Simulation summary

hexagonal Gd$_{2}$O$_{3}$
functional: hybrid DFT (HSE06)
calculated band gap: 5.3 eV
measured: Gd2O3 (bixbyite, Ia-3): band gap = 5.3 eV

C3 Ge2 Pb5 (space group #160), at 2.5 GPa
functional: RPBE
density of states within about 0.2 eV of the Fermi level: 0.290 states/eV per atom

Au1 Ga1 Hf1 (space group #187), +1.5% biaxial strain in the (0001) plane
functional: vdW-DF-C09
density of states within about 0.2 eV of the Fermi level: 0.452 states/eV per atom
energy relative to the unstrained cell: 7.599 meV/atom
mean in-plane stress, positive in tension: 4.370 GPa

arsenopyrite FeAsS, +4.5% shear strain between [100] and [010]
functional: DFT-PBEsol
remark: doubtful
hole mass (harmonic mean over directions): 1.621 m_e

CaCu5-type LaNi5 (space group P6/mmm), +0.8% biaxial strain in the (0001) plane
functional: PW91
net magnetic moment: 0.2 μB/atom

ZrSiC2 (space group P63mc)
functional: DFT-PBE
mean electron effective mass: 0.48 m_e

SnSi4Ge5 (space group I-4m2), +0.5% uniaxial strain along [110]
functional: DFT-PBEsol
lattice constant a: 4.001 Å
lattice constant c: 28.22 Å
density: 4.368 g/cm³
mean distance to the nearest neighbour: 2.431 Å
shortest distance from Sn to its first shell of neighbours: 2.583 Å
longest distance from Sn to its first shell of neighbours: 2.583 Å

La2 Pt1 Si6 (space group #38)
functional: DFT-PBE
volume: 21 Å³/atom

ordered PbHf$_{0.5}$Ti$_{0.5}$O$_{3}$ (space group #25), +1% uniaxial strain along [010]
functional: SevenNet-l3i5 (machine-learned potential)
volume: 14 Å³/atom

C2 Sc1 Ta1 (space group #194)
functional: PET-OMat-S (machine-learned potential)
volume: 12 Å³/atom

Ni4 Sc1 Zn8 (space group #139)
functional: DFT-PBE
lattice constant a: 8.460 Å
lattice constant c: 5.039 Å

hexagonal BaTiS3 (space group P63/mmc)
functional: SevenNet-0 (machine-learned potential)
volume: 24 Å³/atom
measured: volume = 22.92 Å³/atom (diffraction)